Calculated properties

crystal	symmetry	case	functional	remark	cell volume per atom [Å3/atom]	measured
IrRuO4	P2_1/c	-1.5% biaxial strain in the (001) plane	MACE-MPA-0 (machine-learned potential)	-	10	-
CaBe2Ge2-type Ni2LaAs2	-	-	PBE	-	17	-
InCo2Y6	Immm	-	PBE	-	25	-
Sn3Mn4MgK2	I4/mmm	-	PBE	-	25	-
minrecordite ZnCaC2O6	-	-	MACE-MPA-0 (machine-learned potential)	-	11	-
Ni4GeSi3	Pm	-	PET-OMat-S (machine-learned potential)	-	12	-
tetragonal zirconia	-	+3% uniaxial strain along [110]	PBEsol	-	11	unstrained ZrO2 (P42/nmc): volume 11.13 Å³/atom (diffraction)
Ni2In2SnSb	P-4m2	-	MACE-MPA-0 (machine-learned potential)	-	21	-
HfAs	Fm-3m	-	PBEsol	-	19	-
barium iron niobate	P4/mmm	P4/mmm order with 33% unlike pairs	WC	not the ground state	13	-
AlIn3Sb3As	Pmmm	-0.8% uniaxial strain along [100]	SevenNet-0 (machine-learned potential)	-	26	-
Zr2TiHfO8	P-1	-1.5% biaxial strain in the (001) plane	r2SCAN	-	12	-
germanium carbide	P6_3/mmc	at 2 GPa	LDA	-	15	-
NbRuO4	P2_1/c	-	MACE-MPA-0 (machine-learned potential)	-	11	-
Ni4ErTm2Mg4	Immm	-	PBE	-	19	-
TiO2	P3221	-	rigid-ion Morse (force field)	-	19	TiO2 (P42/mnm): volume 10.40 Å³/atom (diffraction)
NiGa2SnO6	P-6m2	-	PBEsol	-	11	-
Li2CuSb	Fm-3m	-	r2SCAN	-	16	-
fluorite cadmium fluoride	Fm-3m	-	PBE	-	14	volume 13.03 Å³/atom (diffraction)
AlGaN2	P3m1	-	PBE	-	11	-
ZnLa4HgSe8	I-4	-1% biaxial strain in the (001) plane	PET-OMat-S (machine-learned potential)	-	32	-
2H-tin disulfide	-	-1.6% biaxial strain in the (0001) plane	PET-OMAD-S+D3(BJ) (machine-learned potential)	-	21	-
GeBi3SbTe7	P3m1	+2.4% uniaxial strain along [11-20]	rev-vdW-DF2	-	33	-
silicon carbide	P3m1	+1.5% biaxial strain in the (0001) plane	PBEsol	-	11	unstrained SiC (R3m): volume 10.33 Å³/atom (diffraction)